Computed values

Q: What does r²SCAN give for GeTiO₃ (Pm3̄m, #221)?
A: The bulk modulus is 198 GPa.

Q: What does revPBE give for TiMoC (P3m1, #156)?
A: The density of states within about 0.2 eV of the Fermi level is 0.610 states/eV per atom and the mean Fermi velocity is 2.001 10⁵ m/s.

Task: estimate the r2SCAN+rVV10 result for Se₂S (C2, #5) (ε_biax = -3% in the (001) plane).
Answer: energy relative to the unstrained cell 3.678 meV/atom and mean in-plane stress, positive in tension -0.699 GPa

Q: What does SCAN give for CoZnO₂ (R3̄m, #166) (initial space group R3̄m)?
A: The net moment is 0.75 μB per atom.

Q: What does HSE06@PBE give for W₂Mo₂Se₇Te (P3m1, #156) (ε_biax = +3% in the (0001) plane)?
A: The calculated smallest direct gap is 1.507 eV.

Task: estimate the SevenNet-0 (machine-learned potential) result for C15 EuAl₂.
Answer: volume 22.0 Å³ per atom

Task: estimate the r²SCAN result for Cd5S3Se2 (I-4m2).
Answer: elastic constant C33 67.76 GPa, elastic constant C44 24.05 GPa, Poisson's ratio (Hill average) 0.369, longitudinal speed of sound in a polycrystal 3.933 km/s, transverse speed of sound in a polycrystal 1.790 km/s and elastic Debye temperature 200.9 K

Q: What does r²SCAN give for Ni₆AuCu₂Sn₃ (Immm, #71) (ε_biax = +2% in the (100) plane)?
A: The calculated band gap is 0.00 eV.

Q: What does DFT-LDA give for an ultrathin sheet of molybdenum ditelluride?
A: The ionization potential is 5.15 eV.

Task: estimate the rigid-ion Morse (force field) result for reidite (ZrSiO4) (I41/a).
Answer: volume 9.9 Å³ per atom
In experiments on it, the volume is 10.09 Å³/atom (diffraction).

Q: What does GGA-PBE give for ordered Sc₀.₇₅In₀.₂₅N (Pm3̄m, #221) (remark: doubtful)?
A: The mean electronic relative permittivity is 11.66 and the long-wavelength refractive index (mean over directions) is 3.415.

Q: What does r²SCAN give for orthorhombic La₂TiO₅?
A: The longest distance from Ti to its first shell of neighbours is 2.025 Å.

Q: What does PW91 give for InGaP2 (P4/mmm)?
A: The density of states within about 0.2 eV of the Fermi level is 0.336 states/eV per atom.

Q: What does PET-OMAD-S (machine-learned potential) give for Pb₃S₂Se (I4/mmm, #139)?
A: The elastic constant C44 is 11.18 GPa, the Poisson's ratio (Hill average) is 0.298, the longitudinal speed of sound in a polycrystal is 3.235 km/s, the transverse speed of sound in a polycrystal is 1.734 km/s and the elastic Debye temperature is 193.0 K.

Task: estimate the DFT-LDA result for Mg₂ZnO₃ (P3̄m1, #164) (+3% [0001] uniaxial strain).
Answer: mean electron mass 0.29 electron masses

Task: estimate the PET-OMAD-S (machine-learned potential) result for cesium copper tribromide (C222₁, #20).
Answer: volume 29.4 Å³ per atom
As measured, CsCuBr3 (C2221) has a volume of 30.98 Å³/atom (diffraction).

Task: estimate the GGA-PBEsol result for Cd5S4Se (R3m).
Answer: hole mass (harmonic mean over directions) 0.303 m_e

Task: estimate the GFN1-xTB (tight binding) result for Mo4Se5S3 (Cm) (-1% uniaxial strain along [010]).
Answer: volume 19.1 Å³ per atom

Task: estimate the rev-vdW-DF2 result for beta-zirconium nitride chloride (ε_biax = -4.5% in the (0001) plane).
Answer: volume 16.4 Å³ per atom
As measured, unstrained ZrNCl (R-3m) has a volume of 17.29 Å³/atom (diffraction).

Task: estimate the MACE-MPA-0 (machine-learned potential) result for CrTiSiN (R3m, #160) (ε_biax = -2% in the (0001) plane).
Answer: energy relative to the unstrained cell 6.518 meV/atom and mean in-plane stress, positive in tension -4.558 GPa

Q: What does GGA-PBEsol give for AgLaTiO₄ (I4mm, #107)?
A: The density is 6.652 g/cm³, the mean distance to the nearest neighbour is 2.046 Å, the lattice constant a is 3.736 Å, the lattice constant c is 12.83 Å and the mean distance from the Ag site to its 9 nearest neighbours is 2.708 Å.

Q: What does LAK give for CoCdO₃ (Pnma, #62) (remark: doubtful: differences from other cells or methods may come from unequal k-meshes, smearings or other settings)?
A: The spin polarisation near the Fermi level is -34.55 %.

Task: estimate the GGA-PBEsol result for monoclinic lanthanum tantalate (P2₁/c, #14) (remark: doubtful: it includes the strain energy of another functional's geometry).
Answer: energy of formation -3.40 eV per atom

Q: What does rev-vdW-DF2 give for MgAlSi (P4/nmm, #129)?
A: The energy of formation is -0.03 eV per atom.

Task: estimate the GW (G₀W₀@LDA) result for ordered WS₀.₅Se₁.₅ (P3m1, #156) (remark: doubtful).
Answer: calculated smallest direct gap 1.731 eV

Q: What does GGA-PBE give for V₇WCN₅ (Amm2, #38) (cell parameters taken from Nb₇WCN₅)?
A: The net moment is 0.02 μB per atom.

Q: What does DFT-LDA give for InGa₃Se₂S₂ (P3m1, #156) (-3% [11̄00] uniaxial strain)?
A: The calculated smallest direct gap is 1.094 eV.

Q: What does GGA-PBE give for VCo₃GeSi₃ (R3, #146)?
A: The volume is 12.1 Å³ per atom.

Task: estimate the HSE06@PBE result for CdSnGe₂O₇ (C2, #5).
Answer: calculated smallest direct gap 3.842 eV

Task: estimate the PET-MAD-S 1.6 (machine-learned potential) result for MgZnSe2 (P3m1).
Answer: elastic constant C44 17.64 GPa

Task: estimate the DFT-LDA result for Au₇Zn (P2/m, #10).
Answer: density of states within about 0.2 eV of the Fermi level 0.274 states/eV per atom

Task: estimate the SevenNet-0 (machine-learned potential) result for Na4PtO4 (I4/m).
Answer: bulk modulus 24 GPa